cubic RuNiSi (space group No. 216)
functional: DFT (PBEsol)
atomic volume: 14 Å³/atom

Pt3ZnO4 (space group Pm-3n)
functional: DFT-LDA
remark: doubtful: it includes the strain energy of another functional's geometry
formation energy from the elements: -0.8 eV/atom

orthorhombic MgGaAlO4 (space group No. 74), -0.8% [100] uniaxial strain
functional: DFT (PBEsol)
electron band mass: 0.33 m_0

tetragonal tungsten silicide, (001) biaxial strain, ε = +2%
functional: DFT (PBEsol)
atomic volume: 14 Å³/atom
experiment: unstrained WSi2 (I4/mmm): volume 13.48 Å³/atom (diffraction)

ZrGe2N4 (space group R3m), +1.5% uniaxial strain along [0001]
functional: DFT (PBEsol)
atomic volume: 11 Å³/atom

monoclinic Ga2NAs (space group No. 8), (001) biaxial strain, ε = -1%
functional: DFT (PBEsol)
atomic volume: 16 Å³/atom

orthorhombic ordered Ba0.5Sr0.5ZrO3 (space group No. 44), (010) biaxial strain, ε = -1%
functional: DFT (PBEsol)
a: 5.802 angstrom
cell length b: 8.289 angstrom
lattice parameter c: 5.816 angstrom
mass per unit volume: 5.978 g/cc
avg. NN distance r_NN: 2.177 angstrom
shortest bond length from Ba to its first coordination sphere: 2.628 angstrom

SnGeSTe (space group R3m)
functional: WC
atomic volume: 25 Å³/atom

orthorhombic Nb4CN3 (space group No. 35)
functional: PBE+rVV10L
computed band-gap energy: 0.0 eV

wurtzite boron monophosphide (space group No. 186), (0001) biaxial strain, ε = +0.5%
functional: DFT-LDA
atomic volume: 11 Å³/atom
experiment: unstrained BP (F-43m): volume 11.77 Å³/atom (diffraction)

IrCo (space group Pm), -2% biaxial strain in the (010) plane
functional: PET-OMat-S (machine-learned potential)
strain energy: 15.69 meV per atom
direction-averaged in-plane stress σ_ip (positive for tension): -10.11 GPa

orthorhombic FeCoMnNi (space group No. 47), +2% [100] uniaxial strain
functional: MEAM (force field)
atomic volume: 12 Å³/atom

Ca2FeO3Cl, 2D sheet, biaxial strain ε_∥ = -1%
functional: r2SCAN meta-GGA
magnetic moment: 0.7 μB/atom

berlinite-type gallium(III) phosphate
functional: HSEsol
computed band-gap energy: 6.8 eV
experiment: band gap 7.1 eV

Al2AsSb (space group C222)
functional: DFT (PBEsol)
polycrystalline longitudinal sound velocity: 5.146 km/s
shear sound speed (polycrystalline): 2.883 km/s
Debye temperature from elastic constants: 322.7 K

orthorhombic GeSi2 (space group No. 74)
functional: DFT (PBEsol)
remark: without LO-TO splitting
highest Γ-point phonon frequency: 495 cm^-1

tetragonal Ca2TiCrO6 (space group No. 123)
functional: DFT (PBEsol)
D(E_F): 0.312 states/eV per atom
spin polarization near the Fermi level: 93.61 %
maximum spin magnetic moment on a single atom: 1.469 μB

cubic TiW (space group No. 221), (001) biaxial strain, ε = -0.5%
functional: PW91
atomic volume: 16 Å³/atom

monoclinic HfPtS4 (space group No. 10), (100) biaxial strain, ε = -1.2%
functional: SevenNet-0+D3(BJ) (machine-learned potential)
strain energy: 2.082 meV per atom
direction-averaged in-plane stress σ_ip (positive for tension): -1.489 GPa

tetragonal Ba2ZrSnO6 (space group No. 123)
functional: r2SCAN meta-GGA
atomic volume: 14 Å³/atom

hexagonal Fe3Sn (space group No. 194)
functional: optB86b-vdW
remark: doubtful: it includes the strain energy of another functional's geometry
formation energy from the elements: 0.0 eV/atom

cubic yttrium oxide fluoride (space group No. 216)
functional: SevenNet-l3i5 (machine-learned potential)
atomic volume: 13 Å³/atom
experiment: YOF (R-3m): volume 13.10 Å³/atom (diffraction)

ZnCr2O4 (space group Fd-3m), -2.4% biaxial strain in the (001) plane
functional: LDA+U
remark: not the ground state
magnetic moment: 0.9 μB/atom

In6MoO12 (space group R-3)
functional: DFT (PBEsol)
mass per unit volume: 6.934 g/cc
avg. NN distance r_NN: 2.020 angstrom
a: 9.514 angstrom
lattice parameter c: 8.953 angstrom
avg. NN distance at the Mo site (6 neighbors): 1.924 angstrom